[DFT-r2SCAN] ScInAl2N4 (scandium indium aluminum nitride) (Cmmm), at 6 GPa: calculated band gap = 2.72 eV
[MS-PBEl] PtNiAl2 (P4/mmm): electronic DOS in a window of about ±0.2 eV centered on the Fermi energy = 0.377 states/eV per atom, average Fermi velocity = 7.691 10⁵ m/s, relative energy E_rel (reference: Fm-3m structure) = 27.42 meV per atom
[DFT-r2SCAN] Nb2V2Pt (P2/m): lattice constant a = 5.229 Å, b lattice parameter = 4.400 Å, c lattice constant = 6.879 Å, density ρ = 10.34 g cm⁻³, average distance from each atom to its closest neighbor = 2.647 Å, conventional unit-cell parameter β = 101.5 degrees
[DD-r2SCANH] hexagonal lithium peroxide, -1.5% uniaxial strain along [1-100]: calculated band gap = 6.59 eV; vs expt.: unstrained LiO (P63/mmc): optical gap 3.0 eV (powder, 295 K, UV/Vis diffuse reflectance)
[DFT-r2SCAN] Rh4Fe intermetallic (R-3m) (remark: doubtful): atomic volume = 13.5 A^3/atom
[PBEsol+DMFT] gamma-manganese(II) sulfide (P63mc), at 1.5 GPa (remark: not the ground state): long-time d-shell moment in the paramagnet (maximum over sites) = 4.416 Bohr magnetons, largest instantaneous d-shell magnetic moment = 4.468 Bohr magnetons
[AM05] TiO2 (P63/mmc): atomic volume = 24.2 A^3/atom; vs expt.: TiO2 (P42/mnm): volume 10.40 Å³/atom (diffraction)
[BLYP] BaAgPSe4 (I-4), on the lattice of BaAgPS4 (remark: doubtful): hole effective mass mh* harmonically averaged over directions = 7.008 m0
[DFT-r2SCAN] Rb2AgBiF6 (rubidium silver bismuth fluoride) (Fm-3m), on the lattice of Rb2AgYF6: median optical transition energy = 9.467 eV
[DFT-r2SCAN] CoPd7 intermetallic (Fm-3m): atomic volume = 14.6 A^3/atom
[vdW-DF3-opt2] Au2TaSe (gold tantalum selenide) (R-3m): atomic volume = 20.4 A^3/atom
[DFT-r2SCAN] BaSn6 intermetallic (Cmcm): electronic DOS in a window of about ±0.4 eV centered on the Fermi energy = 0.301 states/eV per atom
[vdW-DF2] CdGa4Sb4S (R3m), +2.4% uniaxial strain along [11-20] (remark: doubtful: the gap is so narrow that the bands may be crossed or inverted): calculated smallest direct gap = 0.134 eV
[DFT (LDA)] Ba3CaSe4 (barium calcium selenide) (P4/mmm): elastic constant C33 = 109.4 GPa, elastic constant C44 = 17.04 GPa, Poisson's ratio (Hill) = 0.262, vL (polycrystal) = 4.026 km/s, transverse elastic wave velocity in the polycrystal = 2.287 km/s, Debye temperature from elastic wave velocities = 237.8 K
[DFT-PBEsol] shandite Co3Sn2S2: heat of formation = -0.45 eV per atom
[DFT-PBEsol] Y6TaO12 (yttrium tantalum oxide) (R-3): atomic volume = 13.3 A^3/atom